Computed values

HgS, (110) film, about 12 Å thick | HSE06@PBE | ionisation energy 6.09 eV
YSc₂InN₄ [R3m, no. 160], Mg dopant on a Sc site (site 1 of 2), under -2.4% of biaxial strain in the (0001) plane, 25% Mg | DFT-PBEsol (remark: doubtful) | lattice constant c 32.02 Å
tetragonal SrC₂ [I4/mmm, no. 139], neutral H at an interstitial site, 24-atom cell | DFT-r2SCAN | theoretical widest gap in the density of states around E_F 1.952 eV | theoretical E_gap (HOMO-LUMO) 0.000 eV
SnSi₂Ge₃ [P3m1, no. 156], (112̄0) surface plane, 4.0 Å film, hydrogen-capped | DFT-r2SCAN | theoretical min. direct gap 2.303 eV
α-MoB₂ [P6/mmm, no. 191], (112̄0) surface plane, 10.6 Å film | DFT-r2SCAN | N(E) within ~0.2 eV of E_F 0.479 states/eV per atom
Se2S [C2] | PBE+D3(BJ) | density 4.404 g/cm³ | average nearest-neighbour interatomic distance 2.269 Å | length of lattice vector a 6.895 Å | b 4.241 Å | lattice constant c 4.900 Å | conventional unit-cell parameter β 91.25 deg
Zr2VN3 [P-3m1], neutral V vacancy, 24-atom cell | DFT-PBEsol | N(E) within ~0.4 eV of E_F 0.443 states/eV per atom | total spin moment per cell 0.005 μB | largest single-site spin moment (m_max) 0.002 μB
Sc4SSe3Te2, As substituting for Te in a sheet, 1 in 4 | DFT (LDA) (remark: doubtful) | work function 5.90 eV
Nowotny–Juza LiZnAs | DFT-r2SCAN | cell volume per atom 17.2 A^3/atom
FeRu [P4/mmm, no. 123] | DFT-PBEsol | bulk elastic modulus 327 GPa
In4P3As [Cm], (010) surface, 4.2 Å film | PET-MAD-S 1.6 (machine-learned potential) | surface energy per unit area 0.53 J/m²
SnSSe [Cm, no. 8] | r2SCAN+D3(BJ) | length of lattice vector a 19.41 Å | b 3.745 Å | lattice constant c 6.108 Å | density 5.154 g/cm³ | average nearest-neighbour interatomic distance 2.615 Å | conventional unit-cell parameter β 90.63 deg
TaTiSi₂, film with its surfaces parallel to the (100) planes, about 10 Å thick (on the ordered crystal's own axes), with Nb for the outermost Ti | DFT-r2SCAN | work function 4.06 eV
GeSi₂O₆ [C2, no. 5], neutral Li at an interstitial site, 36-atom cell | DFT-PBE | total spin moment per cell 0.929 μB | largest single-site spin moment (m_max) 0.263 μB
Pb₂SnSe₃ [P3̄m1, no. 164], (112̄0) surface plane, 4.3 Å film | DFT-PBEsol | ionisation energy 4.63 eV
Nb₂AsP [Cm, no. 8] | DFT-PBE (remark: without LO-TO splitting) | highest phonon wavenumber at q = 0 (without LO–TO splitting) 377 1/cm
ZrTiSi₄ [P2₁/m, no. 11], (010) surface plane, 3.6 Å film | DFT-PBEsol | work function 4.33 eV
HfZr₅N₆ [P2/m, no. 10], neutral N monovacancy (site 4 of 4), 24-atom cell, from the pure elements | DFT-PBEsol | formation energy E_f 3.39 eV
Cu₃In₂AlO₆ [C2/m, no. 12], (100) surface plane, 21.4 Å film | DFT (LDA) (remark: doubtful: it includes the strain energy of another functional's geometry) | surface energy per unit area 1.93 J/m²
Ga₃N₂P [P3m1, no. 156], neutral N monovacancy (site 1 of 4), 36-atom cell | DFT-r2SCAN | N(E) within ~0.4 eV of E_F 0.131 states/eV per atom
Ta₂W₂CN₃ [Cmm2, no. 35], Hf dopant on a W site, 1 in 8 | PET-MAD-S 1.6 (machine-learned potential) | substitutional energy -3.10 eV
Ta2NbC3 [C2/m], B substituting for C (site 2 of 2), 1 in 15 | r2SCAN+SOC | N(E) within ~0.4 eV of E_F 0.309 states/eV per atom
WMo₃Se₂Te₆ [Imm2, no. 44], P dopant on a Se site, 1 in 4 | rVV10 | length of lattice vector a 3.546 Å | b 27.88 Å | lattice constant c 6.119 Å | average distance from the impurity site to the 3 nearest atoms 2.434 Å | relative variation of the volume per atom -0.705 %
IrBr₃ [C2/m, no. 12] | r2SCAN+D3(BJ) | formation energy from the elements -0.60 eV atom⁻¹ [measured: formation enthalpy -177.8 kJ/mol, or -0.4607 eV/atom (298.15 K)]
hexagonal H₄NF | r2SCAN+D3(BJ) | cell volume per atom 10.0 A^3/atom [measured: volume 10.17 Å³/atom (diffraction)]
TiSnS₃Te [P3m1, no. 156], neutral Te interstitial, 24-atom cell, from the pure elements | optB88-vdW (remark: doubtful: it includes the strain energy of another functional's geometry) | formation energy E_f 2.98 eV
SnGe [P63mc] | DFT (LDA) | N(E) within ~0.4 eV of E_F 0.084 states/eV per atom
Nb₄V₂C₃ [C2/m, no. 12], (110) surface plane, 9.0 Å film | DFT-PBE | surface energy per unit area 2.99 J/m²
SnGeSSe₃ [P3m1, no. 156], Bi dopant on a Sn site, under -1.6% of biaxial strain in the (0001) plane, 1 in 4 | DFT (LDA) (remark: doubtful: it includes the strain energy of another functional's geometry) | substitutional energy 1.20 eV
SnSiO4 [Pc], (010) surface, 16.0 Å film | DFT-PBEsol | average nearest-neighbour interatomic distance 1.684 Å | z_max − z_min of the slab's atomic positions 13.99 Å | minimum nearest-neighbour distance 1.607 Å
In₃Al₂As₅ [Imm2, no. 44], (100) surface plane, 4.2 Å film | PBE+D3 (remark: doubtful: it includes the strain energy of another functional's geometry) | surface energy per unit area 0.62 J/m²
Y₃ScO₆ [P3m1, no. 156], N dopant on an O site (next to 4 Y), 1 in 18 | DFT-PBEsol | total spin moment per cell 1 μB